First-principles data

crystal  space group  method  remark  result  experimental value
Li7NdC2  P4/mmm  r2SCAN+rVV10  4f moments left out  magnetic moment 0.06 μB per atom  -
Pb₂AlBr₇  P31m  r2SCAN+rVV10  -  volume 35.0 Å³ per atom  -
KBaRh4As4  Cmmm  DFT (r2SCAN)  -  magnetic moment 0.00 μB per atom  -
PbHfO₃  R3c  hybrid DFT (HSE06)  -  calculated band gap 4.17 eV  PbHfO3 (perovskite, Pbam): band gap = 3.4 eV (optical measurement)
HfPdGe  P6̄2m  DFT (r2SCAN)  -  formation energy -0.82 eV per atom  -
CoF  P1  r2SCAN+U  -  magnetic moment 0.00 μB per atom  -
RbMnSb  P4/nmm  DFT (PBE)  -  largest atomic moment 3.94 μB; magnetisation 0.00 T; lead of parallel spins over the best other order -331 meV per magnetic atom  ordered moment = 4.22 μB (powder, for Mn, 9.9 K, neutron diffraction)
ScTaRe2  Fm-3m  DFT (r2SCAN)  -  formation energy -0.21 eV per atom  -
TaSi₂  I4/mmm  DFT (r2SCAN)  -  calculated band gap 0.00 eV  TaSi2 (P6222): band gap = 0 eV (a metal, no gap)
KLu2InTe4  C2/m  HSEsol  -  calculated band gap 1.49 eV  -
LiY₂Ni₂  P4/mbm  r2SCAN+rVV10  -  density 5.13 g/cm³; energy above competing phases 80 meV/atom; cohesive energy 4.24 eV/atom; states at Fermi level 0.59 per eV per atom  -
BeMnCl₄  Cmcm  r2SCAN+U+rVV10  -  largest atomic moment 4.46 μB; magnetisation 0.00 T; lead of parallel spins over the best other order -2 meV per magnetic atom  -
MnPd₂F₆  Aea2  r2SCAN+U  -  density 5.33 g/cm³; energy above competing phases 42 meV/atom  -
Mn₄CoIrGa₂  Pmn2₁  DFT (r2SCAN)  -  density 9.32 g/cm³; cohesive energy 4.12 eV/atom; states at Fermi level 0.32 per eV per atom  -
TlMgCl₃  Pnma  hybrid DFT (HSE06)  -  calculated band gap 3.69 eV  -
Sc2Mg3Ni2  Cmmm  DFT (r2SCAN)  -  shear modulus 28 GPa; Young's modulus 73 GPa  -